Calculated properties

With r²SCAN with independent particles and r²SCAN's gap, we obtain for calcium metatantalate (CaTa<sub>2</sub>O<sub>6</sub>) (space group Pnma, orthorhombic) (on the r2SCAN structure) an optical permittivity ε<sub>opt</sub> of 4.71. Calculations on Ag8GeS6 (space group Pna21) with OFR2 (remark: it relaxed far from the starting structure) yield a unit-cell edge length a of 15.046 Å, a b lattice parameter of 7.399 Å and a cell parameter along the c axis of 10.517 Å. Experimentally, Ag8GeS6 (Pna21) has a = 15.149, b = 7.476, c = 10.589 Å (diffraction, on the paper's own axes). Calculations on FeB-type YPt (space group Pnma, orthorhombic) with hybrid DFT (HSE06) yield a unit-cell edge length a of 7.230 Å, a b lattice parameter of 4.378 Å and a cell parameter along the c axis of 5.626 Å. Calculations on brucite magnesium dihydroxide (space group P-3m1, trigonal) with revPBE+D3 yield a calculated smallest valence-to-conduction band separation at the same k-point of 4.73 eV. Calculations on rock-salt RbI (space group Fm-3m) with r²SCAN+rVV10 yield a V/N of 48.7 A^3/atom. When it is measured, the volume is 49.47 Å³/atom (diffraction). With RPBE, we obtain for Th3P4-type hafnium(IV) nitride a unit-cell edge length a of 6.788 Å. In the lab, it shows a = 6.701 Å (Th3P4 type). Calculations on face-centered cubic iridium with vdW-DF-cx yield a total magnetic moment per atom of 0.00 μB/atom. Calculations on UAl3 (space group Pm-3m) with DFT-PBEsol yield a V/N of 18.8 A^3/atom. Experimentally, UAl3 (Pm-3m) has a volume of 19.23 Å³/atom (diffraction). Calculations on beta-potassium chromate(VI) with hybrid DFT (HSE06) (remark: of the electrons alone, at long wavelengths) yield a n of 1.59 and a birefringence Δn of 0.0163. In experiments on it, the refractive index is 1.74 (orthorhombic, at 589 nm, 298 K, anisotropic crystal). With r²SCAN+rVV10, we obtain for CsTbCdSe<sub>3</sub> (space group Cmcm, orthorhombic) a V/N of 31.1 A^3/atom. When it is measured, the volume is 31.23 Å³/atom (153 K, diffraction). Calculations on monoclinic gallium sesquisulfide (space group Cc, monoclinic) with optB86b-vdW yield a unit-cell edge length a of 11.152 Å, a b lattice parameter of 6.416 Å, a cell parameter along the c axis of 7.064 Å and a β angle of 121.03 °. In experiments on it, a = 11.127, b = 6.412, c = 7.038 Å (monoclinic alpha'-Ga2S3, 300 K, powder XRD, on the paper's own axes). With HSE06 with spin-orbit coupling, we obtain for pyrite-type ruthenium disulphide (space group Pa-3, cubic) (on the r2SCAN structure) a calculated energy gap of 1.71 eV. In the lab, it shows a band gap of 1.4 eV (laurite, approximate value). Calculations on indium(III) bromide (InBr<sub>3</sub>) (space group C2/m, monoclinic) with SCAN yield a V/N of 32.4 A^3/atom. Measurements on it find a volume of 30.33 Å³/atom (diffraction). With DFT (LDA), we obtain for D022 VNi<sub>3</sub> a total magnetic moment per atom of 0.00 μB/atom. Calculations on Co<sub>2</sub>MnGe (space group Fm-3m, cubic) with DFT-PBE yield a formation energy per atom of -0.23 eV per atom. In the lab, it shows a formation enthalpy of -127 kJ/mol (give or take 0.031, at 298 K, by direct synthesis calorimetry). With rVV10, we obtain for FeV<sub>2</sub>O<sub>4</sub> (space group Fd-3m, cubic) an elastic stiffness c33 of 222 GPa, an elastic stiffness c44 of 51.0 GPa and an elastic stiffness c66 of 51.0 GPa. Calculations on matlockite-type barium fluoride chloride with HSE06+D3 yield a calculated energy gap of 6.78 eV. With vdW-DF-cx, we obtain for K3NaSn3Se8 (space group P4/nbm) a unit-cell edge length a of 8.085 Å and a cell parameter along the c axis of 13.750 Å. With PBE0, we obtain for lead germanate (Pb<sub>5</sub>Ge<sub>3</sub>O<sub>11</sub>) (space group P3, trigonal) a formation energy per atom of -1.44 eV per atom. With DFT (r2SCAN), we obtain for SrCrO4 (space group P21/c) a formation energy per atom of -2.54 eV per atom. As measured, it has a formation enthalpy of -1435 kJ/mol, or -2.479 eV/atom (monoclinic). Calculations on PbVO<sub>2</sub>(SeO<sub>3</sub>)F (space group Pbca, orthorhombic) with PBE+U yield a V/N of 15.3 A^3/atom. As measured, it has a volume of 14.46 Å³/atom (293 K, diffraction). With PBE+D3, we obtain for PdGa (space group P213) a unit-cell edge length a of 4.893 Å. In the lab, it shows a = 4.897 Å (295 K, diffraction). With BLYP, we obtain for Bi<sub>2</sub>I<sub>4</sub>O<sub>13</sub> (space group P2<sub>1</sub>2<sub>1</sub>2<sub>1</sub>, orthorhombic) a formation energy per atom of -0.49 eV per atom. Calculations on BiO(IO3) (space group Pca21) with vdW-DF2 yield a formation energy per atom of -0.88 eV per atom. With hybrid DFT (HSE06), we obtain for A15 Zr<sub>3</sub>Au a unit-cell edge length a of 5.510 Å. Experimentally, it has a = 5.482 Å (A15). With optB86b-vdW, we obtain for fluorite-type lead difluoride a V/N of 17.5 A^3/atom. When PbF2 (Fm-3m) is measured, the volume is 18.02 Å³/atom (diffraction). With r²SCAN+rVV10, we obtain for C15 LuIr<sub>2</sub> a unit-cell edge length a of 7.437 Å. In experiments on LuIr2 (Fd-3m), a = 7.46 Å (diffraction). With B3LYP, we obtain for CsLiSO4 (space group Pnma) a unit-cell edge length a of 9.002 Å, a b lattice parameter of 5.505 Å and a cell parameter along the c axis of 9.638 Å. When it is measured, a = 8.809, b = 5.449, c = 9.444 Å (diffraction, on the paper's own axes). With DFT-PBE, we obtain for B20 rhenium monosilicide a V/N of 13.8 A^3/atom. In experiments on ReSi (P213), the volume is 13.61 Å³/atom (diffraction). Calculations on vanadyl molybdate (VMoO<sub>5</sub>) (space group P4/n, tetragonal) with LAK yield a formation energy per atom of -2.42 eV per atom. With LAK, we obtain for chalcopyrite CdSnAs2 (space group I-42d) a bulk modulus B<sub>0</sub> of 49 GPa. Calculations on YFe<sub>3</sub> (space group R-3m, rhombohedral) with hybrid DFT (HSE06) yield a μ<sub>spin</sub>(Y) of 0.63 μB and a μ<sub>spin</sub>(Fe) of 3.19 μB. When it is measured, the ordered moment is 1.77 μB (polycrystal, for Fe, 2 K, mean over Fe sites).